ScCuSi in P63mc | r2SCAN | maximum phonon frequency ω_max at the Gamma point (no NAC): 339 1/cm | minimum optical vibrational frequency: 136 1/cm | rms vibrational wavenumber: 235 1/cm
SrPdH3 in Pm-3m | r2SCAN | maximum phonon frequency ω_max at the Gamma point (no NAC): 1032 1/cm | minimum optical vibrational frequency: 130 1/cm | vibrational frequency of hydrogen moving in phase with its own copies: 892 1/cm
LiYFeH6 in No. 216 | r2SCAN | maximum phonon frequency ω_max at the Gamma point (no NAC): 1829 1/cm | minimum optical vibrational frequency: 210 1/cm | vibrational frequency of hydrogen moving in phase with its own copies: 1234 1/cm
RbCuF6 in R-3 | r2SCAN | maximum phonon frequency ω_max at the Gamma point (no NAC): 658 1/cm | position of the strongest Raman peak: 563 1/cm | Raman efficiency of the most intense line above 50 cm⁻¹: 2243.0 10⁻⁹ per cm and steradian | Raman efficiency summed over all non-longitudinal modes above 50 cm⁻¹: 4493.3 10⁻⁹ per cm and steradian | Raman peak area ratio A_strongest/A_total for non-LO modes above 50 cm⁻¹: 50 %
Na4P2S6 in No. 12 | r2SCAN+rVV10 | maximum phonon frequency ω_max at the Gamma point (no NAC): 573 1/cm | position of the strongest Raman peak between 120 and 400 cm⁻¹: 377 1/cm | Raman efficiency of the most intense line between 120 and 400 cm⁻¹: 413.0 10⁻⁹ per cm and steradian | total Raman efficiency S_tot in the 120–400 cm⁻¹ window without LO lines: 949.5 10⁻⁹ per cm and steradian | area of the most intense Raman band in the 120–400 cm⁻¹ range as a percentage of the full-spectrum area: 36 %
ZrV2H3 in No. 166 | r2SCAN | maximum phonon frequency ω_max at the Gamma point (no NAC): 1589 1/cm | minimum optical vibrational frequency: 150 1/cm | vibrational frequency of hydrogen moving in phase with its own copies: 1363 1/cm
TiMoB4 in No. 71 | r2SCAN | maximum phonon frequency ω_max at the Gamma point (no NAC): 883 1/cm | minimum optical vibrational frequency: 214 1/cm | rms vibrational wavenumber: 549 1/cm
K2Al2As2O7 in R-3m | r2SCAN | maximum phonon frequency ω_max at the Gamma point (no NAC): 1078 1/cm | wavenumber of the most intense infrared absorption band: 716 1/cm | IR intensity ratio I_max/ΣI: 58 % | band strength A of the most intense infrared absorption: 4152 km/mol per formula unit | total integrated infrared absorption intensity per unit volume: 32.86 km/mol per Å³
scheelite-type ZrGeO4 | r2SCAN | maximum phonon frequency ω_max at the Gamma point (no NAC): 794 1/cm | position of the strongest Raman peak between 120 and 400 cm⁻¹: 373 1/cm | Raman efficiency of the most intense line between 120 and 400 cm⁻¹: 129.3 10⁻⁹ per cm and steradian | total Raman efficiency S_tot in the 120–400 cm⁻¹ window without LO lines: 223.4 10⁻⁹ per cm and steradian | area of the most intense Raman band in the 120–400 cm⁻¹ range as a percentage of the full-spectrum area: 26 % [measured: highest zone-centre phonon = 802 cm⁻¹ (powder, Raman spectroscopy)]
ZnIBr in No. 24 | r2SCAN+rVV10 | maximum phonon frequency ω_max at the Gamma point (no NAC): 211 1/cm | position of the strongest Raman peak between 120 and 400 cm⁻¹: 125 1/cm | Raman efficiency of the most intense line between 120 and 400 cm⁻¹: 457.6 10⁻⁹ per cm and steradian | total Raman efficiency S_tot in the 120–400 cm⁻¹ window without LO lines: 498.0 10⁻⁹ per cm and steradian | area of the most intense Raman band in the 120–400 cm⁻¹ range as a percentage of the full-spectrum area: 48 %
ScRu2Si2 in No. 139 | r2SCAN | maximum phonon frequency ω_max at the Gamma point (no NAC): 463 1/cm | minimum optical vibrational frequency: 137 1/cm | vibrational frequency of scandium moving in phase with its own copies: 133 1/cm
Li4SrN2 in No. 141 | r2SCAN+rVV10 | maximum phonon frequency ω_max at the Gamma point (no NAC): 731 1/cm | wavenumber of the most intense infrared absorption band: 346 1/cm | IR intensity ratio I_max/ΣI: 23 % | band strength A of the most intense infrared absorption: 1000 km/mol per formula unit | total integrated infrared absorption intensity per unit volume: 44.77 km/mol per Å³